Simulation summary

compound; space group; case; method; remark; result; experiment
Sn2ZnN; P63/mmc; on the lattice of Ti2ZnN; hybrid DFT (HSE06); without LO-TO splitting; highest optical phonon frequency at Γ 376 cm-1; -
Pb6CdSe7; I4/mmm; -; DFT (PBEsol); -; atomic volume 27.6 A^3/atom; -
CsRbH2S2; Pm; -0.75% biaxial strain in the (100) plane; hybrid DFT (HSE06); "doubtful: the differences between the cells may be largely numerical noise or rounding; without LO-TO splitting"; highest optical phonon frequency at Γ 2686 cm-1; -
MgZnTl2F6; Fm-3m; -; DFT (PBEsol); -; static dielectric constant ε_0 18.4; -
ZrS2; Pbca; -; r2SCAN+D3(BJ)-ATM; -; "relative permittivity ε_r (electronic contribution, averaged over directions) 10.79; polarization-averaged long-wavelength refractive index 3.285"; "ZrS2 (CdI2 type, P-3m1): electronic permittivity 9.23 (in the basal plane, 298 K, infrared reflectance); ZrS2 (P-3m1): refractive index 1.74 (along c)"
rock-salt AlN; -; +1.2% biaxial strain in the (001) plane; DFT-LDA; -; calculated band-gap energy 4.21 eV; unstrained AlN (P63mc): band gap 6.28 eV
Y2ScIn2; Immm; -; DFT-LDA; -; N(E) within ~0.2 eV of E_F 1.109 states/eV per atom; -
Ge2BiSbSe5; Cm; -; HISS; -; average electron effective mass 0.16 m_0; -
Ag4Zn2Ga; Cmmm; -; DFT (PBEsol); -; E_f 0.01 eV/atom; -
TaNi2Al; Fm-3m; -; hybrid DFT (HSE06); -; "N(E) within ~0.2 eV of E_F 0.356 states/eV per atom; ⟨v_F⟩ 5.204 10⁵ m/s"; -
AgCd2GaSe4; I-42m; -; BEEF-vdW; -; calculated min. direct gap 0.358 eV; AgCd2GaSe4 (Pmn21): band gap 1.7 eV (293 K, optical absorption edge)
TlGaAlP3; P3m1; -; DFT (r2SCAN); -; average electron effective mass 0.10 m_0; -
Ba2LaRuO6; P-1; at 4 GPa; PET-OMat-S (machine-learned potential); not the ground state; atomic volume 15.6 A^3/atom; Ba2LaRuO6 (P-1) at ambient pressure: volume 15.59 Å³/atom (diffraction)
SnGeSi; P-3m1; -; DFT (r2SCAN); -; "lattice parameter along the a axis 4.162 Å; cell parameter along the c axis 10.25 Å; theoretical density 4.738 g cm⁻³; ⟨d_NN⟩ 2.464 Å; smallest first-neighbour distance of germanium 2.400 Å; distance from Ge to its farthest first-shell neighbor 2.592 Å"; -
AgNiP; P4/nmm; -; SCAN; -; N(E) within ~0.2 eV of E_F 0.668 states/eV per atom; -
LaPtBiO6; P312; -; DFT (PBEsol); -; "C33 141.3 GPa; C44 56.81 GPa; Voigt-Reuss-Hill Poisson ratio ν_VRH 0.338; longitudinal acoustic velocity (polycrystalline average) 4.910 km/s; transverse sound velocity v_t of the polycrystalline aggregate 2.428 km/s; θ_D from the mean sound velocity 332.9 K"; -
Li2TlPO4; I-42m; -; TASK; -; calculated band-gap energy 5.37 eV; -
CdSnF6; Fm-3m; -; DFT (r2SCAN); -; E_f -2.63 eV/atom; -
Au2NiAg3In2; C222; -; DFT (PBEsol); -; "theoretical density 12.37 g cm⁻³; ⟨d_NN⟩ 2.831 Å; lattice parameter along the a axis 5.844 Å; b-axis lattice constant 7.830 Å; cell parameter along the c axis 5.901 Å; average nearest-neighbor distance around Ag (CN = 12) 2.887 Å"; -
MgCN2; P63/mmc; at 3 GPa; hybrid DFT (HSE06); -; calculated band-gap energy 4.90 eV; -
FePtNi; I4mm; +0.8% biaxial strain in the (110) plane; PET-OMat-S (machine-learned potential); -; "ΔE vs. the undeformed cell 1.160 meV per atom; mean in-plane stress σ_∥ (positive = tensile) 1.717 GPa"; -
Ti3Pt2PdGa2Al; Amm2; -; AM05; doubtful: it includes the strain energy of another functional's geometry; E_f -0.81 eV/atom; -
SrAg2S2; I41/amd; -2% uniaxial strain along [110]; PET-OMat-S (machine-learned potential); without LO-TO splitting; highest optical phonon frequency at Γ 328 cm-1; -
KVF2Cl2; P4/mmm; -; r2SCAN-L; -; atomic volume 20.2 A^3/atom; -